compound  symmetry  case  theory  remark  result  lab value
L12 TiRh3  -  Au atom occupying a Rh lattice site (AuRh), 1 in 24  HSE12s  -  D(E) averaged from about 0.4 eV below to about 0.4 eV above EF 0.519 states/eV per atom  -
Fe4 Mn1  No. 166  -  LDA (VWN)  -  net spin moment 1.8 μB/atom  -
Ag2 Cr1 Ga1 O4  No. 12  neutral missing Ag atom (VAg), 32-atom cell  r2SCAN  -  mean outward relaxation of the nearest neighbours around the defect 0.046 Å; maximum atomic displacement in the host lattice 0.069 Å  -
O1 Zr2(001)  No. 136  9.8 Å film  vdW-DF3-opt2  -  D(E) averaged from about 0.2 eV below to about 0.2 eV above EF 0.808 states/eV per atom  -
Cu1 O4 Pr2  No. 139  -  PBEsol+SOC  -  net spin moment 0.5 μB/atom  -
B1 Co3  No. 62  -  r2SCAN+rVV10  -  net spin moment 1.1 μB/atom  net moment = 0.825 μB/atom (at a low temperature, on a bulk sample)
HfPdNiAl  P63mc  Au substituting for Ni, 1 in 8  MS-B86bl  doubtful: it includes the strain energy of another functional's geometry  substitution energy -0.2 eV  -
spinel HgCr2Se4  -  neutral missing Cr atom (VCr), 28-atom cell, from the pure elements  r2SCAN  -  defect formation energy 4.2 eV  -
Al1 Fe1 Ru1 Ta1(110)  No. 216  17.0 Å film  PET-OMat-S+D3(BJ) (machine-learned potential)  -  E_surf 3.3 J/m²  -
Ag1 Co1 Ti4(110)  No. 123  8.3 Å film  HSE06  -  net spin moment 0.5 μB/atom  -
FeNiZn2  P4mm  neutral Fe-on-Zn antisite (next to 4 Ni and 8 Zn), 32-atom cell, from the pure elements  PBEsol  -  defect formation energy 0.6 eV  -
Al1 Co3 Y2  No. 166  -  TASK  -  calculated electronic band gap 0.0 eV  -
CSi7  P-4m2  -  GFN1-xTB (tight binding)  -  D(E) averaged from about 0.4 eV below to about 0.4 eV above EF 0.094 states/eV per atom  -
Sb2SSeTe  -  neutral S vacancy (site 1 of 2) in a sheet, 20-atom cell  r2SCAN  -  conduction band minimum below the vacuum level 4.3 eV  -
hexagonal FeGe  -  Be atom occupying a Ge lattice site (BeGe) (site 2 of 2), 1 in 18  PBEsol  -  D(E) averaged from about 0.4 eV below to about 0.4 eV above EF 0.794 states/eV per atom; spin polarisation in the vicinity of the Fermi level -53.67 %; net magnetic moment of the simulation cell (spin only) 23.61 μB; highest spin moment of any atom 1.448 μB  -
Ga1 Pd2 Si1 Sr1  No. 129  -  HSE06  -  calculated electronic band gap 0.0 eV  -